[DFT (r2SCAN)] Mn4Ga2GeC (space group #164): volume = 13 Å³ per atom
[PET-OMAD-S (machine-learned potential)] Ca2PdCuP2 (space group #187): volume = 19 Å³ per atom
[DFT (PBEsol)] HfNbCoGe2 (space group #12), +2% equibiaxial strain in (001): density of states within about 0.2 eV of the Fermi level = 0.606 states/eV per atom, energy relative to the unstrained cell = 10.92 meV/atom, mean in-plane stress, positive in tension = 5.598 GPa
[vdW-DF3-opt1] La6Pt2Au (space group #162): volume = 34 Å³ per atom
[DFT (PBEsol)] K3AuSn4 (space group #59): hole mass (harmonic mean over directions) = 0.453 m_e
[DFT-LDA] F (fluorine) (space group #166), at 6 GPa: volume = 10 Å³ per atom
[rSCAN] Mn3Ga (space group #194), at 2 GPa (remark: not the ground state): magnetic moment = 1.5 μB per atom; vs measured: Mn3Ga (tetragonal D0_22, I4/mmm) at ambient pressure: saturation moment per atom 0.25 μB (approximate value)
[PET-MAD-S 1.6 (machine-learned potential)] Ba2N6BrF (space group #6): volume = 19 Å³ per atom
[DFT (r2SCAN)] V2RhPd (space group #123): density of states within about 0.2 eV of the Fermi level = 0.921 states/eV per atom, mean Fermi velocity = 3.818 10⁵ m/s
[LAK] LaY2RhPd2Sn3 (space group #38): volume = 23 Å³ per atom
[DFT-LDA] Zr3AlO (space group Cmcm): density of states within about 0.2 eV of the Fermi level = 0.580 states/eV per atom
[DFT (PBEsol)] CoFe7B4 (space group #38), at 6 GPa: density of states within about 0.4 eV of the Fermi level = 0.883 states/eV per atom, spin polarisation near the Fermi level = -6.13 %, largest spin moment on one atom = 1.773 μB
[DFT (r2SCAN)] Zr3C (space group P6322): formation energy = -0.5 eV per atom
[hybrid DFT (HSE06)] ordered Sr2Zn0.5Cd0.5Si2OS6 (space group #81): lattice constant a = 9.452 Å, lattice constant c = 6.213 Å, density = 3.163 g/cm³, mean distance to the nearest neighbour = 2.178 Å, shortest distance from Si to its first shell of neighbours = 1.671 Å, longest distance from Si to its first shell of neighbours = 1.671 Å
[HSEsol] MoAu3 (space group #166) (remark: doubtful): density of states within about 0.2 eV of the Fermi level = 0.539 states/eV per atom
[r2SCAN+D3(BJ)] C3H5N9 (space group #2), at 3 GPa: volume = 8 Å³ per atom; vs measured: C3H5N9 (P-1) at ambient pressure: volume 9.92 Å³/atom (150 K, diffraction)
[MACE-MPA-0 (machine-learned potential)] Li2CdSiS2Se2 (space group #42): formation energy = -0.9 eV per atom
[DFT (PBEsol)] Sr3Zn4Si2 (space group #12), at 1.5 GPa: computed band gap = 0.0 eV
[MACE-MPA-0 (machine-learned potential)] Mg4CuO5 (space group I4/m): bulk modulus = 156 GPa
[DFT (r2SCAN)] Mg4Pd3Cd (space group #166), in the unit cell of Mg4Pd3Zn: density of states within about 0.2 eV of the Fermi level = 0.337 states/eV per atom, shear modulus (Hill average) = 36.48 GPa, Young's modulus (Hill average) = 98.30 GPa, elastic constant C11 = 178.9 GPa, elastic constant C12 = 81.95 GPa, elastic constant C13 = 63.30 GPa
[DFT (r2SCAN)] Ti3MoRu3Co (space group #99): density of states within about 0.2 eV of the Fermi level = 0.408 states/eV per atom, spin polarisation near the Fermi level = 11.60 %, largest spin moment on one atom = 1.681 μB
[DFT (r2SCAN)] TiNb3Pd12 (space group #164): formation energy = -0.4 eV per atom
[SevenNet-l3i5 (machine-learned potential)] MgMnMo2O8 (space group #3), -0.5% equibiaxial strain in (010): volume = 12 Å³ per atom
[hybrid DFT (HSE06)] CaAgAuSiTe3Se (space group #1): volume = 31 Å³ per atom
[r2SCAN+D3(BJ)] C7H8S (space group #4), +1.2% equibiaxial strain in (010): electron effective mass = 1.37 electron masses
[AFQMC] CaB2S4 (space group #87): cohesive energy = 4.734 eV/atom
[DFT (PBEsol)] GaY3N4 (space group C2/m): volume = 13 Å³ per atom
[hybrid DFT (HSE06)] ordered Mg0.2Hg0.4Zn0.4Te (space group #21): energy relative to the I-4m2 order = 0.974 meV/atom
[LAK] Sc4BiSe3 (space group Pmmm), -1.2% uniaxial strain along [010]: computed band gap = 0.0 eV
[DFT (PBEsol)] W2Ga3 (space group #2), in the unit cell of V2Ga3 (remark: doubtful: it relaxed to a cell whose proportions differ from the given one's by over 8%): density of states within about 0.2 eV of the Fermi level = 0.549 states/eV per atom
[DFT-LDA] YCo2P2 (space group #139) (remark: without LO-TO splitting): highest zone-center phonon = 399 cm⁻¹
[DFT (r2SCAN)] delafossite YCuO2 (space group #166), -2.4% equibiaxial strain in (10-10): volume = 15 Å³ per atom